Within PBEsol, CdHgSeTe [Pmm2, no. 25] (+1% biaxial strain in the (010) plane) is found to have an energy difference ΔE with respect to the unstrained lattice of 1.216 meV/atom and an average in-plane stress (σ_xx + σ_yy)/2 (tensile > 0) of 0.693 GPa.

Cd2HgZn2Te5 [R3m, no. 160] (R3m order with 20% unlike pairs) was studied in HSE06, where its calculated electronic band gap equals 1.12 eV.

Within r2SCAN, Al4NPAs2 [P-4m2, no. 115] is found to have a Debye temperature (elastic) of 505.2 K.

HfAl2F8 [C2/m] (-1% biaxial strain in the (010) plane) was studied in r2SCAN (remark: doubtful), where its electron band mass equals 7.26 m_e.

Within r2SCAN, AuInGeSe2S2 [C2] (+1.6% uniaxial strain along [100]) is found to have a volume per atom of 24.8 Å³ per atom.

cesium copper tribromide [P63/mmc, no. 194] was studied in HSE06, where its magnetic moment per atom equals 0.20 μB/atom.

Within MACE-MPA-0 (machine-learned potential), CoNiP [P4/nmm, no. 129] (-1.5% biaxial strain in the (100) plane) is found to have an energy difference ΔE with respect to the unstrained lattice of 4.439 meV/atom and an average in-plane stress (σ_xx + σ_yy)/2 (tensile > 0) of -4.523 GPa.

MgCoGe [P4/nmm, no. 129] was studied in WC (remark: doubtful: it includes the strain energy of another functional's geometry), where its ΔE_f equals -0.33 eV atom⁻¹.

Within PBEsol, platinum monobismuthide [P63/mmc, no. 194] (on the lattice of PtSb) is found to have a bulk elastic modulus of 191 GPa.

Within r2SCAN, Zr4C2NO [Imma] is found to have a ΔE_f of -1.79 eV atom⁻¹.

Within SG4, TlNO2 [P3121] (-2.4% biaxial strain in the (0001) plane) is found to have a volume per atom of 15.9 Å³ per atom.

NiAuCuIn [P4222] was studied in r2SCAN, where its calculated density equals 12.19 g/cc, its average nearest-neighbor distance ⟨d_NN⟩ equals 2.654 Å, its cell length a equals 6.196 Å and its unit cell dimension c equals 6.158 Å.

Ag3In [I4/mmm] (+1.6% uniaxial strain along [001]) was studied in mBEEF, where its volume per atom equals 18.4 Å³ per atom. Measurements on unstrained Ag3In (Pm-3m) find a volume of 17.79 Å³/atom (diffraction).

LaNiNb2O7Br [P4/mmm, no. 123] was studied in PET-OMat-S (machine-learned potential), where its elastic stiffness c44 equals 39.84 GPa, its ν_VRH equals 0.319, its polycrystalline longitudinal sound velocity equals 6.420 km/s, its transverse elastic wave velocity in the polycrystal equals 3.307 km/s and its Debye temperature (elastic) equals 442.7 K.

Ga3In3P2Sb4 [Cm] (+3% biaxial strain in the (001) plane) was studied in PBEsol, where its maximum distance from P to its first-shell neighbors equals 2.688 Å and its ε_⊥ (normal to the (001) plane) equals -1.737 %.

CaPtO3 [P6322] was studied in r2SCAN+D3(BJ), where its ΔE_f equals -1.73 eV atom⁻¹.

Within r2SCAN, In3GaP4 [Amm2, no. 38] (+1.5% biaxial strain in the (001) plane) is found to have a cell length a of 4.155 Å, a lattice parameter b of 8.316 Å, a unit cell dimension c of 11.42 Å, a calculated density of 4.530 g/cc, an average nearest-neighbor distance ⟨d_NN⟩ of 2.473 Å and a shortest P–X distance (X in the first shell) of 2.408 Å.

Within PET-OMat-S+D3(BJ) (machine-learned potential), alpha-bismuth(III) selenide (-1.5% uniaxial strain along [1-100]) is found to have an energy difference ΔE with respect to the unstrained lattice of 0.948 meV/atom and a uniaxial stress (+ tensile, − compressive) of -0.714 GPa.

Li3Y3Pd2PtSi3 [Cm, no. 8] (Imm2 order) was studied in SOGGA11, where its volume per atom equals 16.9 Å³ per atom.

K5PdAgO2 [P4/mmm, no. 123] (-1% uniaxial strain along [001]) was studied in r2SCAN, where its calculated electronic band gap equals 0.22 eV.

Within B1WC, C18H8N4O2 [C2/m, no. 12] is found to have a calculated minimum vertical band gap of 2.808 eV.

Within r2SCAN, CoNi [Pm-3m, no. 221] is found to have a volume per atom of 11.0 Å³ per atom.

Within MACE-MPA-0 (machine-learned potential), Ag4ScGaB2S8 [C2] is found to have a ΔE_f of -0.52 eV atom⁻¹.

Within rSCAN, fluorite-type nickel disilicide (+1.5% biaxial strain in the (001) plane) is found to have a DOS within ~0.2 eV of E_F of 0.272 states/eV per atom and a mean magnitude of the group velocity on the Fermi surface of 7.211 10⁵ m/s.